{"formula": "AlCr2Ta3O12", "sg": "No. 109", "xc": "r2SCAN+U", "V/N [Å³ per atom]": 11}
{"formula": "GdRh6Sb4", "sg": "No. 187", "xc": "r2SCAN", "maximum local magnetic moment [μB]": 7.09, "magnetisation μ0M [T]": 0.00, "magnitude of the spin polarisation P at the Fermi energy [%]": 0.0, "energy advantage of parallel spin alignment over the best alternative arrangement [meV per magnetic atom]": -4}
{"formula": "CoMo2S4", "sg": "No. 12", "xc": "r2SCAN", "V/N [Å³ per atom]": 16, "expt.": "volume = 15.82 Å³/atom (diffraction)"}
{"formula": "B2 lead monosulfide", "xc": "r2SCAN+rVV10", "ΔHf [eV/atom]": -0.4, "expt.": "PbS (Fm-3m): formation enthalpy = -100.4 kJ/mol (298 K)"}
{"formula": "Cu2O(PO4)", "sg": "No. 12", "xc": "r2SCAN", "calculated bandgap energy [eV]": 0.3}
{"formula": "Cr2S3", "sg": "P-31c", "xc": "r2SCAN", "V/N [Å³ per atom]": 17}
{"formula": "Rb2SeBr6", "sg": "No. 225", "xc": "HSE06", "calculated bandgap energy [eV]": 2.4}
{"formula": "CuHgO2", "sg": "No. 14", "xc": "r2SCAN", "ΔHf [eV/atom]": -0.5}
{"formula": "BeF2 (beryllium difluoride)", "sg": "No. 217", "xc": "r2SCAN", "low-frequency dielectric constant": 2}
{"formula": "CdGeO3 (cadmium metagermanate)", "sg": "No. 15", "xc": "r2SCAN", "shear modulus [GPa]": 41, "elastic modulus (E) [GPa]": 108}
{"formula": "NaCu2F6", "sg": "No. 76", "xc": "r2SCAN", "calculated bandgap energy [eV]": 0.4}
{"formula": "TlMn3AlO8", "sg": "No. 8", "xc": "r2SCAN+rVV10", "calculated bandgap energy [eV]": 1.3}
{"formula": "Ba2ZnAs2", "sg": "No. 72", "xc": "HSEsol", "calculated smallest direct gap [eV]": 1.24, "density [g/cm^3]": 5.47, "formation energy with respect to competing phases [meV/atom]": -64}
{"formula": "NbAlB4", "sg": "No. 191", "xc": "r2SCAN", "V/N [Å³ per atom]": 9}
{"formula": "Rb2ScGaCl6", "sg": "I4/m", "xc": "r2SCAN+rVV10", "net magnetization [μB per atom]": 0.0}
{"formula": "cristobalite-type boron orthophosphate", "sg": "No. 82", "case": "wavelength: 1064", "xc": "at 1064 nm, r2SCAN carried to HSE06's gap by Miller's rule", "largest effective NLO coefficient among phase-matching directions at 1064 nm [pm/V]": 0.00, "NLO FOM d²/n³ (phase-matched, 1064 nm) [pm²/V²]": 0.00, "powder SHG coefficient at 1064 nm [pm/V]": 0.60, "maximum second-order NLO coefficient d with the second harmonic co-polarized with the 1064 nm pump [pm/V]": 0.82}
{"formula": "CaCO2(SO4)", "sg": "No. 5", "xc": "HSE06", "V/N [Å³ per atom]": 16}
{"formula": "GdCl3 (gadolinium trichloride)", "sg": "No. 63", "xc": "r2SCAN", "density [g/cm^3]": 4.31, "atomisation energy per atom [eV/atom]": 4.58, "expt.": "density = 4.515 g/cm³ (orthorhombic, 298 K, X-ray density)"}
{"formula": "TaV2C2", "sg": "No. 194", "xc": "r2SCAN", "density [g/cm^3]": 9.13, "formation energy with respect to competing phases [meV/atom]": 148, "atomisation energy per atom [eV/atom]": 7.02, "density of states at the Fermi level [per eV per atom]": 0.53}
{"formula": "NpIr2Si2", "sg": "No. 139", "xc": "r2SCAN", "remark": "the magnetic order is undecided", "maximum local magnetic moment [μB]": 3.62, "magnetisation μ0M [T]": 0.00, "magnitude of the spin polarisation P at the Fermi energy [%]": 0.0, "energy advantage of parallel spin alignment over the best alternative arrangement [meV per magnetic atom]": -2}
{"formula": "Cu2B6S3", "sg": "I4122", "xc": "r2SCANh", "ΔHf [eV/atom]": -0.3}
{"formula": "NaAgF6", "sg": "R-3", "xc": "r2SCAN", "density [g/cm^3]": 3.66, "atomisation energy per atom [eV/atom]": 2.59}
{"formula": "Ca2MgS3", "sg": "No. 164", "xc": "r2SCAN+rVV10", "K0 [GPa]": 68}
{"formula": "V3AuN", "sg": "Pm-3m", "xc": "PBEsol", "net magnetization [μB per atom]": 0.0}
{"formula": "UN (uranium(III) nitride)", "sg": "No. 166", "xc": "r2SCAN", "density [g/cm^3]": 14.14, "formation energy with respect to competing phases [meV/atom]": -113, "atomisation energy per atom [eV/atom]": 6.64, "density of states at the Fermi level [per eV per atom]": 0.60, "expt.": "UN (Fm-3m): cohesive energy = 1286 kJ/mol (heats of formation); UN (cubic, Fm-3m): density = 14.3 g/cm³"}
{"formula": "Ni3Be2Ga", "sg": "No. 123", "xc": "r2SCAN", "net magnetization [μB per atom]": 0.0}
{"formula": "C4N4Te4", "sg": "No. 12", "xc": "HSE06+D3", "V/N [Å³ per atom]": 18}
{"formula": "MnNi3N", "sg": "No. 123", "xc": "r2SCAN", "ΔHf [eV/atom]": -0.1}
{"formula": "Cs3MnF7", "sg": "No. 127", "xc": "r2SCAN", "density [g/cm^3]": 4.50, "formation energy with respect to competing phases [meV/atom]": -5, "atomisation energy per atom [eV/atom]": 4.04}
{"formula": "SrFe2OS2", "sg": "No. 59", "xc": "r2SCAN+rVV10", "calculated smallest direct gap [eV]": 0.53}
{"formula": "Co2IBr5", "sg": "Fdd2", "xc": "HSE06", "calculated bandgap energy [eV]": 2.2}
{"formula": "CsNaCdTe2", "sg": "No. 119", "xc": "DD-RSH-CAM with spin-orbit coupling", "calculated smallest vertical gap relative to the band gap Eg, both from DD-RSH-CAM [eV]": 0.00}